r2SCAN run on Sr3W2O9 (C2/c) finished: formation enthalpy = -2.92 eV atom⁻¹
G0W0 from r2SCAN run on titanium tungsten nitride (TiW₃N₄) (Pm3̄m) finished: hot-electron lifetime at 2 eV (G0W0) = 3.3 fs, mean free path for inelastic scattering of 2 eV electrons at the G0W0 level = 1.2 nm, mean free path for inelastic scattering of 5 eV electrons at the G0W0 level = 0.7 nm, quasihole lifetime at 2 eV from one-shot GW = 4.0 fs, hole λ_inel (2 eV, G₀W₀) = 3.6 nm
r2SCAN run on ordered Cd₀.₅Zn₀.₅GeP₂ (I4̄), (102) surface finished: γ_surf = 0.82 J/m²
HSE06 run on copper titanium oxide (Cu₃TiO₄) (P2/m) finished: ω_max(Γ) in HSE06 without LO-TO splitting = 802 cm⁻¹, IR intensity of the strongest mode (HSE06) = 2623 km/mol per formula unit, total IR intensity per unit volume (HSE06) = 77.10 km/mol per Å³, HSE06 intensity of the strongest IR band as a share of the total IR intensity = 37 %, frequency ω of the mode with the highest IR intensity at the HSE06 level = 263 cm⁻¹
r2SCAN run on intermetallic Nb₆PtPb (Pm3̄) finished: volumetric mass density = 10.96 g/cm³, formation energy with respect to competing phases = 90 meV per atom, energy of cohesion = 6.05 eV atom⁻¹, density of states at the Fermi level = 1.49 per eV per atom
DD-RSH-CAM with spin-orbit coupling run on PbSeO₃ (lead selenite) (P2₁/m) finished: offset of the lowest direct gap above the band gap calculated with DD-RSH-CAM = 0.00 eV
r2SCAN run on ThHfZr₄Ge₂O₁₆ (P2) finished: volume = 11.6 Å^3/atom
HSE06 run on Sr3Ca2YAlSn5O18 (P21) finished: volumetric mass density = 5.98 g/cm³, formation energy with respect to competing phases = 40 meV per atom
r2SCAN run on ordered Cd₀.₇₅Zn₀.₂₅Se (P4̄3m) finished: shear elastic modulus = 18 GPa, Young modulus = 48 GPa
r2SCAN run on yttrium tantalum nitride (Y₄TaN₅) (C2/m), (312̄) surface finished: γ_surf = 1.15 J/m²
Boltzmann equation in PET-OMat, on a structure that the potential relaxed and DFT didn't run on Cu₂SeO₄ (P2₁3), temperature: 300 finished: directionally averaged lattice contribution to the thermal conductivity at 300 K (MLFF + BTE) = 0.97 W/m·K, phonon thermal conductivity in the direction of highest conductivity at 300 K from Boltzmann transport calculations with an ML potential = 0.97 W/m·K, smallest principal value of the MLIP-based BTE lattice thermal conductivity tensor at 300 K = 0.97 W/m·K, max-to-min anisotropy ratio of the phonon thermal conductivity at 300 K from BTE calculations with a machine-learned force field = 1.00, average lattice thermal conductivity without isotope scattering at 300 K from the Boltzmann transport equation with a machine-learned interatomic potential = 0.97 W/m·K, MLIP-predicted mean relative line width of the phonon modes at 300 K from the Peierls-Boltzmann equation = 5.44 %
r2SCAN run on Sc3Te2Se (R-3m), (01-18) surface finished: work function φ = 3.24 eV
r2SCAN run on ordered Ba₀.₅Sr₀.₅VO₃ (P4/mmm) finished: maximum magnetic moment on an individual atom = 0.83 Bohr magnetons, magnetization = 0.20 T, abs((N_↑ − N_↓)/(N_↑ + N_↓)) at E_F = 100 %, energy of the lowest non-ferromagnetic order relative to the ferromagnetic state = 8 meV per magnetic atom
Eliashberg theory (on r2SCAN's linear response, with PBEsol's spin-orbit correction) run on Sc₂GeSb (Cmcm), spin-orbit: if heavy finished: superconducting critical temperature T_c (isotropic Migdal–Eliashberg, r2SCAN, with any spin–orbit coupling correction) = 0.0 K, T_c (anisotropic Eliashberg, r2SCAN, any SOC correction included) = 0.0 K, r2SCAN electron-phonon coupling constant λ including any spin-orbit correction = 0.27, α²F-weighted log-average phonon energy from r2SCAN, including any correction for SOC = 16.3 meV, Sommerfeld coefficient γ (r2SCAN, SOC-corrected where applicable) = 3.93 mJ/(mol K²), λ_ep⟨(ħω)²⟩ = 99 meV²
Boltzmann equation in PET-MAD, on a structure that the potential relaxed and DFT didn't run on CaZrP₂O₈ (I4̄m2), temperature: 300, grain: 20 finished: κ_C/(κ_P + κ_C) at 300 K (phonon BTE, ML potential) = 2.76 %, 4ph share of the total scattering rate of heat-carrying phonons at 300 K (phonon BTE with an ML potential) = 6.2 %, mean free path above which phonons carry half of the heat at 300 K (Boltzmann transport, machine-learned potential) = 31.8 nm, 300 K lattice thermal conductivity (LTC) along a from the Peierls–Boltzmann equation using a machine-learned potential = 9.41 W/m·K, κ_L along b at 300 K (BTE, MLIP) = 9.41 W/m·K, lattice thermal conductivity along the c axis at 300 K (BTE, MLIP) = 15.85 W/m·K
r2SCAN+U run on FeSbO₃ (Cmc2₁) finished: bulk modulus B = 72 GPa
r2SCAN+rVV10 run on mercury molybdenum oxide (Hg₈Mo₃O₁₃) (P2/c) (remark: without LO-TO splitting) finished: top zone-centre optical mode = 931 cm⁻¹
PBEsol run on K2PdS2 (Immm) finished: volumetric mass density = 3.51 g/cm³, formation energy with respect to competing phases = -62 meV per atom
r2SCAN run on Ca₆Sn₂NCl (Fm3̄m), (111) surface (remark: may be polar) finished: γ_surf = 0.69 J/m²
r2SCAN run on barium magnesium cadmium telluride (BaMg₂Cd₂Te₅) (P4̄m2) finished: formation enthalpy = -1.03 eV atom⁻¹
r2SCAN run on intermetallic BaAg₃AuCd (P6̄m2), (202̄1) surface finished: γ_surf = 0.70 J/m²
r2SCAN run on iridium aluminum silicide (IrAlSi₆) (R3̄m) finished: formation enthalpy = -0.22 eV atom⁻¹
HSE06 run on zirconium tin oxide (ZrSnO₄) (Cmmm) finished: calculated band gap = 3.96 eV
HSE06 run on In₃As₂P (Cmc2₁) finished: calculated band gap = 0.80 eV; vs observed: In3As2P (alloy, F-43m): band gap 0.7 eV (0 K, transmission edge and photoluminescence)
Boltzmann equation in r2SCAN+rVV10 run on BiAsSe3 (Pnma), temperature: 300 finished: direction-averaged lattice thermal conductivity κ_L at 300 K from dispersion-corrected r2SCAN = 1.05 W/m·K, mean relative phonon linewidth at 300 K (BTE, r2SCAN) = 4.87 %, relative coherence contribution to the lattice thermal conductivity at 300 K (BTE, r2SCAN) = 18.96 %
r2SCAN run on PbMgSi2O6 (C2/c) finished: formation enthalpy = -2.71 eV atom⁻¹
r2SCAN+rVV10 run on thallium neodymium selenide (TlNdSe₂) (R3̄m) finished: formation enthalpy = -1.58 eV atom⁻¹
r2SCAN run on intermetallic MgPd₂Sn (Fm3̄m), (211) surface finished: work function φ = 4.21 eV
r2SCAN+U run on Magnéli phase Ti₆O₁₁ finished: bulk modulus B = 192 GPa
r2SCAN run on barium gallium oxide (Ba₅Ga₆O₁₄) (Cmc2₁) finished: phonon mean-free-path at a normalised accumulated thermal conductivity of 0.5 at 300 K (Peierls–Boltzmann equation, r²SCAN) = 30.0 nm, four-phonon contribution to the total scattering rate of heat-carrying phonons at 300 K (BTE, r2SCAN) = 7.2 %
r2SCAN run on Hf₅ON₄ (I4/m) finished: shear elastic modulus = 139 GPa, Young modulus = 356 GPa
Boltzmann equation in the hybrid HSE06 run on GeB2O5 (C2), temperature: 300 finished: HSE06-BTE ⟨κ_l⟩ at 300 K = 29.01 W/m·K, κ_L along the lowest-κ_L direction (HSE06, 300 K) = 19.9 W/m·K, lattice thermal conductivity anisotropy ratio κ_max/κ_min at 300 K (BTE, HSE06) = 1.76, mode-averaged relative phonon linewidth ⟨Γ/ω⟩ (HSE06 + BTE, 300 K) = 0.60 %, ratio of coherences' conductivity κ_C to total lattice thermal conductivity at 300 K (Boltzmann equation, HSE06) = 0.72 %